Q: What does HSE06 give for SrAuZnSi2 (space group I-4m2)?
A: The density of states within about 0.2 eV of the Fermi energy is 0.184 states/eV per atom, the Hill shear modulus is 54.54 GPa, the E_Hill is 133.9 GPa, the elastic stiffness c11 is 149.6 GPa, the elastic stiffness c12 is 34.83 GPa and the elastic stiffness c13 is 51.03 GPa.

Q: What does LDA give for PdSbAs (space group Pmn21)?
A: The density of states within about 0.2 eV of the Fermi energy is 0.407 states/eV per atom.

Task: estimate the HSEsol result for TiTaPtAl3 (space group Amm2).
Answer: density of states within about 0.2 eV of the Fermi energy 0.292 states/eV per atom

Task: estimate the r2SCAN result for ZrMo3CN3 (space group Amm2, No. 38) (on the lattice of ZrNb3CN3).
Answer: density of states within about 0.2 eV of the Fermi energy 0.607 states/eV per atom

Q: What does HSE06 give for LaPd2Al (space group Pmmn, No. 59) (remark: doubtful)?
A: The density of states within about 0.2 eV of the Fermi energy is 0.411 states/eV per atom.

Q: What does r2SCAN+SOC give for AgCu2Sn (space group I-4m2) (on the lattice of AgCu2Al)?
A: The density of states within about 0.2 eV of the Fermi energy is 0.222 states/eV per atom and the mean Fermi velocity ⟨v_F⟩ is 11.21 10⁵ m/s.

Task: estimate the HSE06 result for TiTa2C3 (space group Immm).
Answer: density of states within about 0.2 eV of the Fermi energy 0.248 states/eV per atom

Q: What does vdW-DF-cx give for RhPdCuAl (space group F-43m, No. 216)?
A: The density of states within about 0.2 eV of the Fermi energy is 0.280 states/eV per atom and the mean Fermi velocity ⟨v_F⟩ is 6.281 10⁵ m/s.

Task: estimate the PBEsol result for purple plague (AuAl2) (space group Fm-3m) (+2.4% biaxial strain in the (001) plane, other dimensions held).
Answer: density of states within about 0.2 eV of the Fermi energy 0.313 states/eV per atom, mean Fermi velocity ⟨v_F⟩ 10.76 10⁵ m/s, energy relative to the unstrained structure 14.96 meV atom⁻¹ and mean in-plane stress σ_∥ (positive = tensile) 5.254 GPa

Task: estimate the HSE06 result for Y2LiSb4 (space group P-4m2, No. 115).
Answer: density of states within about 0.2 eV of the Fermi energy 0.323 states/eV per atom

Task: estimate the mBEEF result for PdNiSn4 (space group P4/mmm, No. 123) (on the lattice of PdAuSn4).
Answer: density of states within about 0.2 eV of the Fermi energy 0.466 states/eV per atom

Task: estimate the r2SCAN result for Hf3VC4 (space group I4/mmm, No. 139) (on the lattice of Hf3TaC4).
Answer: density of states within about 0.2 eV of the Fermi energy 0.350 states/eV per atom

Task: estimate the r2SCAN+D3(BJ) result for LiO8 (space group Cm, No. 8) (remark: doubtful: the cells may differ in a second way, such as a distortion that only some of them made, so their differences needn't come from the stated change).
Answer: density of states within about 0.2 eV of the Fermi energy 0.271 states/eV per atom

Task: estimate the r2SCAN result for W5Pt (space group Cmmm).
Answer: density of states within about 0.2 eV of the Fermi energy 0.846 states/eV per atom, Hill shear modulus 89.55 GPa, E_Hill 245.2 GPa, ν_VRH 0.369, polycrystalline longitudinal sound velocity 4.704 km/s and isotropic aggregate V_S 2.144 km/s

Q: What does PBEsol give for CaCuGe (space group P-6m2, No. 187) (on the lattice of SrCuGe)?
A: The density of states within about 0.2 eV of the Fermi energy is 0.524 states/eV per atom, the mean Fermi velocity ⟨v_F⟩ is 5.735 10⁵ m/s, the orientationally averaged unscreened plasma frequency is 5.026 eV, the in-plane Drude plasma frequency is 5.768 eV, the ω_p ∥ c is 3.037 eV and the ρ_0λ averaged over transport directions is 13.92 10⁻¹⁶ Ω m².

Q: What does MVS give for FeNbF6 (space group Fm-3m) (-1% biaxial strain in the (001) plane)?
A: The density of states within about 0.2 eV of the Fermi energy is 0.588 states/eV per atom, the spin polarization near E_F is -100 % and the maximum local spin moment is 3.807 μB.

Q: What does LDA give for CoNiAl2 (space group P4/mmm, No. 123) (on the lattice of CoNiZn2)?
A: The density of states within about 0.2 eV of the Fermi energy is 0.361 states/eV per atom and the mean Fermi velocity ⟨v_F⟩ is 5.388 10⁵ m/s.

Task: estimate the MS2 result for SrRh2B2N (space group I4/mmm, No. 139).
Answer: density of states within about 0.2 eV of the Fermi energy 0.247 states/eV per atom

Task: estimate the rSCAN result for Mg2Sc2Rh3 (space group R-3m, No. 166).
Answer: density of states within about 0.2 eV of the Fermi energy 0.422 states/eV per atom

Q: What does vdW-DF-C09 give for LiZn2GaPb (space group I-4m2)?
A: The density of states within about 0.2 eV of the Fermi energy is 0.318 states/eV per atom.

Task: estimate the r2SCAN result for Pt2CdGa2 (space group P-3m1, No. 164).
Answer: density of states within about 0.2 eV of the Fermi energy 0.333 states/eV per atom

Q: What does HSE06 give for Mo2GeSi3 (space group C2)?
A: The density of states within about 0.2 eV of the Fermi energy is 0.095 states/eV per atom.

Q: What does HISS+SOC give for ZrCu2Ga (space group Fm-3m, No. 225) (-1.5% uniaxial strain along [111])?
A: The density of states within about 0.2 eV of the Fermi energy is 0.224 states/eV per atom, the mean Fermi velocity ⟨v_F⟩ is 9.812 10⁵ m/s, the energy relative to the unstrained structure is 1.965 meV atom⁻¹ and the uniaxial normal stress (compression negative) is -2.988 GPa.

Task: estimate the r2SCAN result for Zr3Ga (space group P6_3/mmc, No. 194).
Answer: density of states within about 0.2 eV of the Fermi energy 0.840 states/eV per atom

Q: What does LDA give for BaN2 (space group C2/c, No. 15)?
A: The density of states within about 0.2 eV of the Fermi energy is 0.466 states/eV per atom.

Q: What does r2SCAN+SOC give for Hf2ZrVN4 (space group P3m1)?
A: The density of states within about 0.2 eV of the Fermi energy is 0.475 states/eV per atom.

Q: What does HSE06 give for Ti4ZrN4 (space group I4/m) (-3% biaxial strain in the (001) plane) (remark: doubtful: the average over energy may be far from the value at the Fermi level itself, and can even change the other way)?
A: The density of states within about 0.2 eV of the Fermi energy is 0.393 states/eV per atom.

Task: estimate the optB88-vdW result for Y4C2SbAs (space group P-6m2, No. 187).
Answer: density of states within about 0.2 eV of the Fermi energy 0.317 states/eV per atom

Task: estimate the PBEsol result for Ag5Sn (space group R32, No. 155).
Answer: density of states within about 0.2 eV of the Fermi energy 0.268 states/eV per atom, Hill shear modulus 27.17 GPa, E_Hill 75.22 GPa, elastic stiffness c11 140.7 GPa, elastic stiffness c12 101.0 GPa and elastic stiffness c13 80.33 GPa

When MnAlGe (P4/nmm) at ambient pressure is measured, the ordered moment is 1.4 μB (powder, for Mn, neutron diffraction).
Task: estimate the r2SCAN+rVV10 result for Cu2Sb-type MnAlGe (space group P4/nmm) (at 20 GPa).
Answer: density of states within about 0.2 eV of the Fermi energy 0.267 states/eV per atom, spin polarization near E_F 28.30 % and maximum local spin moment 2.249 μB

Task: estimate the r2SCAN result for SrZn2Ge2 (space group P-3m1, No. 164).
Answer: density of states within about 0.2 eV of the Fermi energy 0.477 states/eV per atom, orientationally averaged unscreened plasma frequency 4.630 eV, in-plane Drude plasma frequency 5.181 eV, ω_p ∥ c 3.260 eV, ρ_0λ averaged over transport directions 15.13 10⁻¹⁶ Ω m² and resistivity–mean free path product in the basal plane 12.06 10⁻¹⁶ Ω m²

Q: What does HSE06 give for Rh2CdPb3 (space group Fmmm, No. 69)?
A: The density of states within about 0.2 eV of the Fermi energy is 0.553 states/eV per atom.